Computed values

HSE06 hybrid DFT run on Ga2SiGeO6 (P31m), at 9 GPa finished: volume = 11.3 Å³ per atom
BLYP run on tetragonal Al5CuRh4 (P4/mmm) finished: density of states within about 0.2 eV of the Fermi level = 0.279 states/eV per atom
DFT (PBEsol) run on Cu2Sb-type MnAlGe (P4/nmm), -2.25% biaxial strain in the (001) plane finished: lattice constant a = 3.761 Å, lattice constant c = 5.912 Å, density = 6.136 g/cm³, mean distance to the nearest neighbour = 2.500 Å, shortest distance from Al to its first shell of neighbours = 2.518 Å, longest distance from Al to its first shell of neighbours = 2.663 Å [observed: unstrained MnAlGe (P4/nmm): a = 3.914, c = 5.933 Å (diffraction); unstrained MnAlGe (tetragonal, P4/nmm): density = 5.65 g/cm³]
HSE06 hybrid DFT run on monoclinic BiSc4Se3 (P2/c) (remark: doubtful: it includes the strain energy of another functional's geometry) finished: formation energy = -1.49 eV per atom
DFT (PBEsol) run on Cd2Sn2AsSb3 (C2), -2.25% biaxial strain in the (100) plane finished: energy relative to the unstrained cell = 5.881 meV/atom, mean in-plane stress, positive in tension = -1.287 GPa
PET-OMAD-S (machine-learned potential) run on Ti2Mo5 (C2/m) finished: lowest optical phonon at the zone centre (negative if imaginary) = 139.3 cm⁻¹
r²SCAN+rVV10+SOC run on Cu2GeTe3 (Imm2), at 2 GPa finished: density of states within about 0.2 eV of the Fermi level = 0.133 states/eV per atom
PBEsol+DMFT run on hexagonal InPd3Sn2 (P-6m2) finished: calculated band gap = 0.00 eV
PBEsol+D3(BJ) run on cubic sodium thioantimonate finished: volume = 20.8 Å³ per atom [observed: Na3SbS4 (P-421c): volume = 23.39 Å³/atom (diffraction)]
MS-PBEl run on tetragonal Hf3O8Ti (I-42m) finished: volume = 10.9 Å³ per atom
DFT (PBEsol) run on orthorhombic palladium monogermanide (PdGe) (Cmcm), at the lattice parameters of PdSb finished: transverse speed of sound in a polycrystal = 1.707 km/s, elastic Debye temperature = 208.2 K [observed: unstrained PdGe (orthorhombic MnP-type, Pnma): Debye temperature = 299 K (ceramic, calorimetric, low-temperature specific heat fit below 6 K)]
HSE06+D3 run on monoclinic C2H9N4O4Bi (Cc) finished: density = 3.124 g/cm³, mean distance to the nearest neighbour = 1.133 Å, lattice constant a = 6.584 Å, lattice constant b = 6.892 Å, lattice constant c = 17.09 Å, β of the conventional cell = 96.94 °